{"compound": "ordered Na0.5Li2.5P", "space_group": "P3m1", "method": "DFT-LDA", "calculated direct band gap [eV]": 1.614}
{"compound": "scandium tantalate", "space_group": "P-4m2", "system": "under an applied pressure of 10 GPa", "method": "HSE03", "calculated direct band gap [eV]": 4.247}
{"compound": "HfZrTi2S8", "space_group": "Cmm2", "method": "DFT (PBEsol)", "remark": "doubtful: the gap is so narrow that the bands may be crossed or inverted", "calculated direct band gap [eV]": 0.056}
{"compound": "NaNbS3", "space_group": "R3c", "method": "PBEsol0", "calculated direct band gap [eV]": 2.027}
{"compound": "Zr3TiO6Se2", "space_group": "Pm", "method": "HSE06 hybrid DFT", "calculated direct band gap [eV]": 2.123}
{"compound": "Cd6MgSeTe6", "space_group": "Cm", "method": "HSE06@PBE", "calculated direct band gap [eV]": 1.472}
{"compound": "alumina", "space_group": "R3m", "system": "+2.4% uniaxial deformation along [0001]", "method": "GW (G0W0 from PBEsol)", "calculated direct band gap [eV]": 6.600, "experiment": "unstrained Al2O3 (sapphire, R-3c): band gap 9.0 eV (300 K)"}
{"compound": "Hg2Zn5S6Te", "space_group": "R3m", "system": "+2% biaxial strain in the (0001) plane", "method": "HSE06 hybrid DFT", "calculated direct band gap [eV]": 0.617}
{"compound": "MgCl2", "space_group": "P42/mnm", "method": "HSE06@PBE", "calculated direct band gap [eV]": 6.126, "experiment": "MgCl2 (R-3m): band gap 9.2 eV"}
{"compound": "Ga3P2As", "space_group": "Imm2", "method": "PBE+D3(BJ)", "calculated direct band gap [eV]": 1.433}
{"compound": "HfZr2TiS8", "space_group": "P3m1", "method": "rev-vdW-DF2", "calculated direct band gap [eV]": 0.412}
{"compound": "CdSnGa4O8", "space_group": "F-43m", "method": "r2SCAN meta-GGA", "calculated direct band gap [eV]": 1.731}
{"compound": "ScCuSTe", "space_group": "Pmm2", "method": "HSE06 hybrid DFT", "calculated direct band gap [eV]": 0.431}
{"compound": "HfSnO4", "space_group": "Cmmm", "method": "GW (G0W0 from PBE)", "calculated direct band gap [eV]": 3.730}
{"compound": "Sr2HfSnO6", "space_group": "I4/m", "system": "in the unit cell of Sr2SnRuO6", "method": "SCAN", "calculated direct band gap [eV]": 5.540}
{"compound": "antifluorite lithium selenide", "system": "+1% equibiaxial strain in (110)", "method": "GW (G0W0 from PBE)", "calculated direct band gap [eV]": 4.846}
{"compound": "HfSn3O8", "space_group": "Cmmm", "system": "at 1.5 GPa", "method": "r2SCAN meta-GGA", "calculated direct band gap [eV]": 1.750}
{"compound": "GaSb4As5", "space_group": "Cm", "method": "optB88-vdW", "calculated direct band gap [eV]": 0.833}
{"compound": "ordered Zr0.75Ti0.25O2", "space_group": "Amm2", "method": "HSE06+D3(BJ)-ATM", "calculated direct band gap [eV]": 4.460}
{"compound": "α-cristobalite germanium dioxide", "method": "HSEsol", "calculated direct band gap [eV]": 4.885, "experiment": "GeO2 (rutile, P42/mnm): band gap 4.68 eV"}
{"compound": "Ga5AlP6", "space_group": "P3m1", "method": "revPBE", "calculated direct band gap [eV]": 1.823}
{"compound": "α-calcium fluoride", "method": "GW (G0W0 from PBE)", "calculated direct band gap [eV]": 10.64, "experiment": "smallest direct gap 12.1 eV (far-UV reflectance)"}
{"compound": "ordered Ta0.25Nb0.75N", "space_group": "C2", "system": "strained +2.25% in shear between [100] and [001]", "method": "DFT (PBEsol)", "calculated direct band gap [eV]": 0.488}
{"compound": "TiSi2O6", "space_group": "C2", "method": "PBE+U", "calculated direct band gap [eV]": 4.307}
{"compound": "B3Sb2As", "space_group": "Imm2", "system": "-1.5% equibiaxial strain in (001)", "method": "DFT (PBEsol)", "calculated direct band gap [eV]": 1.210}
{"compound": "h-BN-type magnesium oxide", "system": "under an applied pressure of 8 GPa", "method": "PBE0@PBE", "calculated direct band gap [eV]": 6.023, "experiment": "MgO (Fm-3m) at ambient pressure: band gap 7.7 eV (direct, optical)"}
{"compound": "MoSeTe", "space_group": "Pm", "system": "-0.8% equibiaxial strain in (001)", "method": "r2SCAN meta-GGA", "calculated direct band gap [eV]": 0.923}
{"compound": "Sc2InGaSe6", "space_group": "R3", "method": "HSE06 hybrid DFT", "calculated direct band gap [eV]": 1.677}
{"compound": "orthorhombic Ag2SO4", "space_group": "Fddd", "system": "-2% biaxial strain in the (100) plane", "method": "HSE06@PBE", "calculated direct band gap [eV]": 3.296}
{"compound": "ordered GaTe0.5Se0.5", "space_group": "P-6m2", "system": "-3% equibiaxial strain in (0001)", "method": "HSE06@PBE", "calculated direct band gap [eV]": 1.278, "experiment": "GaTe0.5Se0.5 (alloy, monoclinic, C2/m): band gap 1.8 eV (nanostructure, photoluminescence)"}
{"compound": "ordered Si0.25Ge0.75", "space_group": "P3m1", "method": "PBE0", "remark": "doubtful: the step to a band edge, which was taken from another method's bands, may not hold here", "calculated direct band gap [eV]": 1.583}
{"compound": "BaCaTi2O6", "space_group": "P4mm", "method": "HSEsol", "calculated direct band gap [eV]": 3.912}